cubic Laves phase LaAl<sub>2</sub> (space group #227)
functional: rSCAN
density of states within about 0.2 eV of the Fermi level: 0.584 states/eV per atom

Ir<sub>3</sub>Co<sub>7</sub> (space group #156)
functional: rev-vdW-DF2
net magnetic moment: 1.15 μB per atom

orthorhombic LaVO<sub>3</sub>, (001) in-plane biaxial strain of +0.5%
functional: SevenNet-0 (machine-learned potential)
volume: 12.7 Å³ per atom
lab value: unstrained LaVO3 (Pnma): volume = 12.11 Å³/atom (diffraction)

NaSnP (space group P63mc)
functional: DFT (PBE)
computed band gap: 0.63 eV
lab value: optical gap = 0.95 eV (from a Tauc plot for an indirect gap, at an unstated temperature, by diffuse reflectance)

cubic Ba<sub>2</sub>BiTaO<sub>6</sub> (space group #225), uniaxial [111] strain of +2%
functional: DFT (r2SCAN)
hole mass (harmonic mean over directions): 0.363 m_e
energy relative to the unstrained cell: 2.156 meV/atom
uniaxial stress, positive in tension: 2.090 GPa

ZrGe<sub>2</sub>Si<sub>3</sub>N<sub>8</sub> (space group #5)
functional: PBE0@PBE
computed band gap: 4.03 eV

WCrO<sub>6</sub> (space group #6)
functional: hybrid DFT (HSE06)
computed band gap: 3.16 eV

Sr<sub>2</sub>TiRuO<sub>6</sub> (space group #124)
functional: DFT (PBE)
computed band gap: 0.00 eV